compound  symmetry  system  theory  remark  result  experimental value
Ca₄La₄IrRu intermetallic  I4/mmm  ε_biax = +1% in the (001) plane  DFT (r2SCAN)  -  minimum optical phonon frequency ω_min at the Γ point (imaginary modes negative) -48.94 cm^-1  -
CoPdAgIn intermetallic  Pmmm  applied [001]–[010] shear of +1.5%  DFT (r2SCAN)  -  minimum optical phonon frequency ω_min at the Γ point (imaginary modes negative) 93.02 cm^-1  -
TiCo₂Al₂ intermetallic  I4/mmm  -  PBEsol+DMFT  -  maximum dynamically screened moment of a d shell in the paramagnetic state 0.569 Bohr magnetons; largest unscreened (instantaneous) d-shell local moment 1.659 Bohr magnetons; quasiparticle mass renormalisation 1.902  -
strontium platinum silver germanide SrPtAgGe₂  I4̄m2  -  hybrid DFT (HSE06)  -  elastic tensor component C33 128.6 GPa; elastic tensor component C44 41.94 GPa; νH 0.311; longitudinal acoustic velocity (polycrystalline average) 3.911 km/s; transverse wave speed cT in a polycrystalline solid 2.048 km/s; Debye characteristic temperature from elastic data 248.8 K  -
zinc-blende gallium antimonide  F4̄3m  ε_biax = +1.6% in the (111) plane  hybrid DFT (HSE06)  -  calculated bandgap energy 0.52 eV  unstrained GaSb (zincblende, F-43m): band gap 0.7 eV (300 K)
zirconium lead oxide ZrPbO₄  I4̄m2  -  rSCAN  doubtful: it includes the strain energy of another functional's geometry  heat of formation -2.32 eV atom⁻¹  -
AlB2-type yttrium disilicide  -  +1.6% uniaxial deformation along [0001]  DFT (r2SCAN)  -  cell volume per atom 19.3 Å3/atom  unstrained YSi2 (P6/mmm): volume 17.53 Å³/atom (diffraction)
Na₃GaP₂O₈  C2/m  -  DFT (r2SCAN)  -  lattice constant a 8.367 angstrom; unit cell dimension b 5.284 angstrom; lattice parameter c 6.990 angstrom; density 3.532 g/cm3; mean nearest-neighbour distance 1.720 angstrom; lattice parameter β (conventional cell) 90.63 °  -
Be2Ge2PAs3  C2  -  DFT (r2SCAN)  -  calculated bandgap energy 0.93 eV  -
TiRuAl₂ intermetallic  F4̄3m  ε_biax = +2.4% in the (001) plane  DFT (PBEsol)  -  minimum optical phonon frequency ω_min at the Γ point (imaginary modes negative) 177.4 cm^-1  -
MnFe₂Ni₃ intermetallic  P4/mmm  -  PET-OMat-S (machine-learned potential)  -  cell volume per atom 11.7 Å3/atom  -
Pb₂ZnO₂Br₂  C2/m  -  DFT-LDA  -  cell volume per atom 20.1 Å3/atom  -
TaTiHf₂Nb₂Si₄  P2/m  -  DFT (PBEsol)  -  bulk elastic modulus 183 GPa  -
ordered Na₀.₇₅Li₀.₂₅Br  Pm3̄m  -  DFT-LDA  -  bulk elastic modulus 28 GPa  -
ZnSbO2F  P21/m  -  MS-PBEl  -  CBM effective mass 0.65 m_e  -
Zn₃Ga₃Sb₂AsS₃  Cm  -  DFT (r2SCAN)  -  heat of formation -0.55 eV atom⁻¹  -
BaScGeF  P4/nmm  ε_biax = -1% in the (110) plane  WC  -  cell volume per atom 24.3 Å3/atom  -
InAl₃As₂Sb₂  R3m  P = 6 GPa  hybrid DFT (HSE06)  -  calculated bandgap energy 1.43 eV  -
V₂Co₃ intermetallic  I4/mmm  -  DFT (r2SCAN)  -  lattice constant a 2.539 angstrom; lattice parameter c 17.75 angstrom; density 8.092 g/cm3; mean nearest-neighbour distance 2.463 angstrom; shortest V nearest-neighbour distance 2.499 angstrom; maximum first-shell bond length around vanadium 2.610 angstrom  -
Sr₆S₅Se  C2/m  -  PET-MAD-S 1.6 (machine-learned potential)  -  bulk elastic modulus 52 GPa  -
Al₂BP₃  P3m1  ε_biax = -0.5% in the (0001) plane  DFT (r2SCAN)  -  cell volume per atom 17.4 Å3/atom  -
Y2ZrAl6  P6/mmm  -  DFT (PBEsol)  -  heat of formation -0.49 eV atom⁻¹  -
Cs₂Rb₂NaAg₃S₄  Fmm2  -  DFT (r2SCAN)  -  cell volume per atom 27.4 Å3/atom  -
Hg2InAlI4  P1  +0.75% biaxial strain in the (001) plane  hybrid DFT (HSE06)  without LO-TO splitting  highest Γ-point phonon frequency 337 cm^-1  -